RhIrAgCu (P3m1) was studied in DFT-PBEsol, where its orientationally averaged ρλ figure of merit equals 7.664 10⁻¹⁶ Ω m², its basal-plane resistivity scaling figure of merit (ρ_0λ) equals 6.764 10⁻¹⁶ Ω m², its product of resistivity and electron mean free path along the c direction equals 10.44 10⁻¹⁶ Ω m², its ν_H equals 0.331, its longitudinal wave velocity of the polycrystalline aggregate equals 4.842 km/s and its polycrystalline shear wave velocity equals 2.435 km/s.

Within DFT-PBEsol, tetragonal barium beryllium nitride (BaBe2N2) (I4/mcm) (remark: doubtful) is found to have a directional harmonic mean hole mass ⟨1/m_h*⟩⁻¹ of 1.977 m_0.

wurtzite aluminum antimonide was studied in DFT-PBEsol, where its theoretical density equals 4.211 g/cc, its average nearest-neighbor distance equals 2.668 Å, its lattice parameter a equals 4.349 Å, its lattice parameter c equals 7.162 Å and its mean Sb-site bond distance (CN = 4) equals 2.671 Å. As measured, AlSb (cubic, F-43m) has a density of 4.26 g/cm³ (298 K).

trigonal cadmium silver sulfide (CdAg2S2) (P-3m1) was studied in PET-OMat-S (machine-learned potential), where its E_form equals -0.18 eV/atom.

Within PET-MAD-S 1.6 (machine-learned potential), epsilon-ZrH2 (I4/mmm) (remark: doubtful: it relaxed to a cell whose proportions differ from the given one's by over 8%) is found to have a shear modulus (VRH average) of 29.07 GPa, a VRH-averaged elastic modulus E of 79.17 GPa, an elastic constant C11 of 150.4 GPa, an elastic constant C12 of 45.94 GPa, an elastic constant C13 of 87.42 GPa and an elastic constant C33 of 115.2 GPa.

B1 calcium selenide (-1% biaxial strain in the (001) plane) was studied in PET-MAD-S 1.6 (machine-learned potential), where its strain energy equals 2.121 meV atom⁻¹ and its mean in-plane stress σ_∥ (positive = tensile) equals -1.330 GPa.

C15 ZrMo2 (at 10 GPa) was studied in DFT-r2SCAN, where its λ equals 0.290 and its electron mean free path (EMFP) at 300 K equals 10.34 nm.

Within DFT-r2SCAN, trigonal tantalum titanium silicide (TaTiSi) (P3m1) is found to have an average volume per atom of 16.6 Å3/atom.

chalcopyrite CuTlS2 was studied in DFT-PBEsol, where its average volume per atom equals 21.8 Å3/atom. Experiment gives it a volume of 21.87 Å³/atom (diffraction).

Within DFT-r2SCAN, B2 AuY (Pm-3m) is found to have a ρ(300 K) of 25.8 μΩ·cm.

Within DFT (LDA), tetragonal TiSiC2 (P-4m2) (on the lattice of GeSiC2) is found to have a calculated band gap of 0.42 eV.

hexagonal hafnium tantalum carbide (HfTaC2) (P-6m2) was studied in optB88-vdW, where its average volume per atom equals 14.0 Å3/atom.

AlB2N2P (I-4m2) (-1.2% uniaxial strain along [100]) was studied in PET-MAD-S 1.6 (machine-learned potential), where its strain energy equals 1.601 meV atom⁻¹ and its σ_uniaxial (tensile > 0) equals -4.660 GPa.

Within B3PW91, hexagonal barium silver arsenide (BaAgAs) (P63/mmc) is found to have a calculated minimum vertical band gap of 0.941 eV.

ZrTaNb2N4 (P-6m2) was studied in PET-OMAD-S (machine-learned potential), where its B_0 equals 281 GPa.

Within AM05, Sn4Sb3As (Pm-3m) (remark: doubtful) is found to have a DOS near E_F (about ±0.4 eV) of 0.435 states/eV per atom.

cubic sodium sulfide (at 1.5 GPa) was studied in DFT-PBE, where its average volume per atom equals 22.6 Å3/atom. As measured, Na2S (Fm-3m) at ambient pressure has a volume of 23.39 Å³/atom (diffraction).

tetragonal NbCo2Ga intermetallic (P4/mmm) was studied in DFT-r2SCAN, where its ρ(300 K) equals 15.8 μΩ·cm.

osbornite (titanium nitride) (+0.5% biaxial strain in the (110) plane) was studied in DFT-PBE, where its DOS near E_F (about ±0.2 eV) equals 0.436 states/eV per atom, its average Fermi velocity equals 6.836 10⁵ m/s, its direction-averaged Drude plasma frequency equals 7.556 eV, its orientationally averaged ρλ figure of merit equals 6.150 10⁻¹⁶ Ω m², its strain energy equals 0.733 meV atom⁻¹ and its mean in-plane stress σ_∥ (positive = tensile) equals 2.830 GPa. Measurements on unstrained TiN (Fm-3m) find a plasma energy of 7 eV.

half-Heusler HfNiSi (at 8 GPa) was studied in DFT-PBEsol, where its calculated band gap equals 0.76 eV.

fluorite-type AuIn2 (-0.8% biaxial strain in the (001) plane) was studied in DFT-r2SCAN, where its calculated band gap equals 0.00 eV. Measurements on unstrained AuIn2 (Fm-3m) find a band gap of 0 eV (a metal, no gap).

Within DFT-r2SCAN, tetragonal WIr2Ti intermetallic (P4/mmm) is found to have a softest optical mode frequency at q = 0 (negative if unstable) of 88.64 cm⁻¹.

tetragonal sodium magnesium zinc arsenide (Na4MgZn3As4) (I-42m) was studied in DFT (LDA), where its average volume per atom equals 19.7 Å3/atom.

Na3As-type sodium antimonide (-1% biaxial strain in the (0001) plane) was studied in DFT (LDA), where its directional harmonic mean hole mass ⟨1/m_h*⟩⁻¹ equals 0.207 m_0, its strain energy equals 1.200 meV atom⁻¹ and its mean in-plane stress σ_∥ (positive = tensile) equals -0.666 GPa.

tetragonal Zn2SO (P-4m2) was studied in DFT (LDA), where its average volume per atom equals 14.8 Å3/atom.

cubic GaIn2 intermetallic (Fm-3m) was studied in DFT-PBEsol (remark: doubtful), where its average Fermi velocity equals 11.27 10⁵ m/s.

Within DFT (LDA), Pt (Fm-3m) (+1.2% biaxial strain in the (001) plane) is found to have an average volume per atom of 15.0 Å3/atom. In experiments on unstrained Pt (Fm-3m), the volume is 15.09 Å³/atom (diffraction).

Within DFT-r2SCAN, Mo2SbP (P-6m2) (on the lattice of Mo2AsP) is found to have a ρ_ab (phonon-limited, 300 K) of 17.96 μΩ·cm, an e-ph resistivity at 300 K (I ∥ c) of 10.47 μΩ·cm, a λ of 0.327 and an electron mean free path (EMFP) at 300 K of 7.674 nm.

orthorhombic barium monosilicide (Cmcm) was studied in RPBE, where its DOS near E_F (about ±0.2 eV) equals 0.301 states/eV per atom and its average Fermi velocity equals 3.441 10⁵ m/s.

rhombohedral titanium niobium carbide (TiNbC) (R3m) was studied in DFT-r2SCAN, where its lattice parameter a equals 3.114 Å, its lattice parameter c equals 14.65 Å, its theoretical density equals 6.186 g/cc and its average nearest-neighbor distance equals 2.133 Å.

B2 AuZn (+0.5% uniaxial strain along [111]) was studied in PBE+D3, where its DOS near E_F (about ±0.2 eV) equals 0.238 states/eV per atom, its average Fermi velocity equals 15.22 10⁵ m/s, its direction-averaged Drude plasma frequency equals 9.409 eV, its in-plane Drude plasma frequency equals 9.381 eV, its ħω_p,c equals 9.465 eV and its orientationally averaged ρλ figure of merit equals 8.241 10⁻¹⁶ Ω m².

Within SevenNet-l3i5 (machine-learned potential), trigonal titanium tantalum aluminum carbide (TiTa3Al2C2) (P3m1) is found to have a B_0 of 168 GPa.